[evGW0@r2SCAN] orthorhombic perovskite ZrPbO3 in Pbam, point defect Hf_Zr, site fraction 1/8: calculated maximum gap around the Fermi energy = 3.807 eV, calculated HOMO-LUMO energy gap ΔEHL = 3.807 eV
[HSE06 hybrid DFT] monoclinic MoZnO4, point defect Pd_Zn, site fraction 1/4: calculated maximum gap around the Fermi energy = 2.167 eV, calculated HOMO-LUMO energy gap ΔEHL = 2.167 eV, total spin moment per cell = 2 μB, maximum atom-resolved spin moment = 1.378 μB [experiment: MoZnO4 (P2/c): optical gap = 3.17 eV (at an unstated temperature, by optical absorption, on a powder of microcrystals)]
[DFT (PBEsol)] Pb2CaO2Cl2, neutral point defect V_Cl in a sheet, 35-atom supercell (remark: doubtful: the moment doesn't fit the electron count, so bands are partly filled on this k-mesh): calculated maximum gap around the Fermi energy = 2.549 eV, calculated HOMO-LUMO energy gap ΔEHL = 0.000 eV
[PBEsol+D3(BJ)] ZnAg2SiS4 in Pc, point defect Sb_S (site 2 of 4), site fraction 1/16 (remark: doubtful): calculated maximum gap around the Fermi energy = 0.926 eV [experiment: undoped ZnAg2SiS4 (Pc): optical gap = 3.28 eV (at an unstated temperature, by diffuse reflectance spectroscopy)]
[HSE06 hybrid DFT] orthorhombic LaS2, point defect Cl_S (site 2 of 3), site fraction 1/32: calculated maximum gap around the Fermi energy = 0.910 eV, calculated HOMO-LUMO energy gap ΔEHL = 0.000 eV
[HSE06 hybrid DFT] calcium lead tin telluride CaPb2SnTe4 in P2/m: calculated maximum gap around the Fermi energy = 0.923 eV, calculated HOMO-LUMO energy gap ΔEHL = 0.923 eV
[HSE06 hybrid DFT] calcium vanadium oxide Ca2VO3 in C2/m, neutral point defect Vac_Ca, 48-atom supercell: calculated maximum gap around the Fermi energy = 1.906 eV, calculated HOMO-LUMO energy gap ΔEHL = 0.562 eV, total spin moment per cell = 0.000 μB, maximum atom-resolved spin moment = 2.370 μB
[TASK] ordered CdSiP0.5As1.5 in C2: calculated maximum gap around the Fermi energy = 1.987 eV, calculated HOMO-LUMO energy gap ΔEHL = 1.987 eV
[HSE06 hybrid DFT] Ga7P4As3 in Cm, point defect Hg_Ga (site 7 of 7), site fraction 1/14: calculated maximum gap around the Fermi energy = 1.571 eV, calculated HOMO-LUMO energy gap ΔEHL = 0.000 eV
[BEEF-vdW] rubidium manganese fluoride Rb2MnF5 in P4/mmm: calculated maximum gap around the Fermi energy = 1.243 eV, calculated HOMO-LUMO energy gap ΔEHL = 1.089 eV
[HSE06 hybrid DFT] θ-Al2O3, point defect Rh_Al (6-fold site), site fraction 1/24: calculated maximum gap around the Fermi energy = 4.737 eV, calculated HOMO-LUMO energy gap ΔEHL = 4.737 eV [experiment: undoped Al2O3 (θ, C2/m): band gap = 7.4 eV]
[B1WC] SbTe in P-3m1, point defect Mo_Sb (site 1 of 3), site fraction 1/18: calculated maximum gap around the Fermi energy = 0.379 eV, calculated HOMO-LUMO energy gap ΔEHL = 0.379 eV, total spin moment per cell = 3 μB, maximum atom-resolved spin moment = 2.293 μB
[r2SCAN meta-GGA] rubidium silver iron fluoride Rb2AgFeF6 in Fm-3m, point defect Mg_Ag, site fraction 1/4 (remark: not the ground state; doubtful: the cell's symmetry or starting geometry may have kept it from a lower structure): calculated maximum gap around the Fermi energy = 0.916 eV, calculated HOMO-LUMO energy gap ΔEHL = 0.000 eV
[DD-RSH-CAM+SOC] Ga3AlSb4 in C2221: calculated maximum gap around the Fermi energy = 0.751 eV, calculated HOMO-LUMO energy gap ΔEHL = 0.751 eV
[HSE06 hybrid DFT] zinc-blende ZnSe in F-43m, Ni substituting for Zn, 6.25% Ni (remark: doubtful: the cells may be in different spin or electronic states, so their differences needn't come from the stated change): calculated maximum gap around the Fermi energy = 0.879 eV, calculated HOMO-LUMO energy gap ΔEHL = 0.879 eV, maximum atom-resolved spin moment = 1.469 μB [experiment: undoped ZnSe (zincblende, F-43m): band gap = 2.7 eV (298 K)]
[r2SCANh] BaSeS in Cmcm: calculated maximum gap around the Fermi energy = 1.964 eV, calculated HOMO-LUMO energy gap ΔEHL = 1.964 eV